Calculated properties

1. HfZrTi2O8 (space group I-4m2): SevenNet-l3i5 (machine-learned potential) cell volume per atom 12 Å^3/atom
2. ZrTi2Ba3O9 (space group Cmmm, no. 65): RPBE cell volume per atom 14 Å^3/atom
3. tetragonal Ruddlesden-Popper Hf2Sr3O7, +2.4% strain applied along the [110] axis: GGA-PBE cell volume per atom 15 Å^3/atom
4. PbCuAg2 (space group Pmn21, no. 31): r²SCAN cell volume per atom 19 Å^3/atom
5. CaCo2O4 (space group Cmcm): PET-OMat-S (machine-learned potential) cell volume per atom 11 Å^3/atom
6. VCl2Br2 (space group Cm, no. 8), P = 3 GPa: PBE+D3(BJ) cell volume per atom 22 Å^3/atom
7. Ge2Ga2Se5 (space group P-3m1): DFT-LDA cell volume per atom 21 Å^3/atom
8. NiCoFe (space group I4mm, no. 107), P = 16 GPa: MACE-MPA-0 (machine-learned potential) cell volume per atom 10 Å^3/atom
9. Ta4Co6RhCu (space group Cm), -0.8% biaxial strain in the (100) plane: SevenNet-l3i5 (machine-learned potential) cell volume per atom 13 Å^3/atom
10. BaVI6O18 (space group P1): PBE+U cell volume per atom 17 Å^3/atom
11. ordered Mg0.5Zn0.5O (space group R-3m, no. 166), under biaxial strain of +1.2% in the (0001) plane: GGA-PBEsol cell volume per atom 10 Å^3/atom
12. PbAgLa2Sb4 (space group P-4m2, no. 115): LAK cell volume per atom 31 Å^3/atom
13. Cu5Nb2Ti3 (space group P3m1, no. 156), P = 10 GPa: GGA-PBEsol cell volume per atom 13 Å^3/atom
14. Cd2MgTe3 (space group P3m1, no. 156), -2.4% strain applied along the [11-20] axis: MACE-MPA-0 (machine-learned potential) cell volume per atom 36 Å^3/atom
15. ordered W0.75Mo0.25O3 (space group P4/mmm, no. 123): GGA-PBEsol cell volume per atom 14 Å^3/atom
16. Ga4AlIn3As8 (space group R3m): GGA-PBE cell volume per atom 26 Å^3/atom
17. Zn3V (space group Pm-3m, no. 221): SevenNet-0 (machine-learned potential) cell volume per atom 14 Å^3/atom [expt.: volume = 14.24 Å³/atom (diffraction)]
18. GeZrCSn (space group Pmm2): GGA-PBE cell volume per atom 22 Å^3/atom
19. CuNi (space group P-6m2, no. 187): MACE-MPA-0 (machine-learned potential) cell volume per atom 11 Å^3/atom
20. cubic LaAlO3 (space group Pm-3m): LAK cell volume per atom 11 Å^3/atom [expt.: volume = 11.08 Å³/atom (diffraction)]
21. Hg5Se4Te (space group I-4m2): r²SCAN cell volume per atom 31 Å^3/atom
22. CsO3Cl (space group Pnma, no. 62): MACE-MPA-0 (machine-learned potential) cell volume per atom 24 Å^3/atom [expt.: CsO3Cl (R3m): volume = 19.67 Å³/atom (298 K, diffraction)]
23. wurtzite gallium monophosphide (space group P63mc, no. 186): r2SCAN+D3(BJ) cell volume per atom 20 Å^3/atom [expt.: GaP (F-43m): volume = 20.24 Å³/atom (diffraction)]
24. ordered In0.75Al0.25N (space group C2/m, no. 12): PET-OMat-S (machine-learned potential) cell volume per atom 12 Å^3/atom
25. TaAl5C4Si2 (space group P-3m1): DFT-LDA cell volume per atom 12 Å^3/atom
26. ordered ZnS0.2Se0.8 (space group R3m, no. 160): GGA-PBEsol cell volume per atom 22 Å^3/atom
27. rutile tin(IV) oxide: GGA-PBE cell volume per atom 13 Å^3/atom [expt.: volume = 11.91 Å³/atom (diffraction)]
28. TiBiO3 (space group R3m, no. 160): GGA-PBEsol cell volume per atom 12 Å^3/atom
29. HfS2 (space group Pa-3): r2SCAN+rVV10 cell volume per atom 20 Å^3/atom
30. NbTaLi2O6 (space group R3, no. 146): PET-MAD-S 1.6 (machine-learned potential) cell volume per atom 10 Å^3/atom
31. niobium monophosphide (NbP) (space group I41md, no. 109), under biaxial strain of -1% in the (001) plane: GGA-PBE cell volume per atom 16 Å^3/atom
32. Hg2Fe2OF6 (space group Fd-3m): PBE+U cell volume per atom 14 Å^3/atom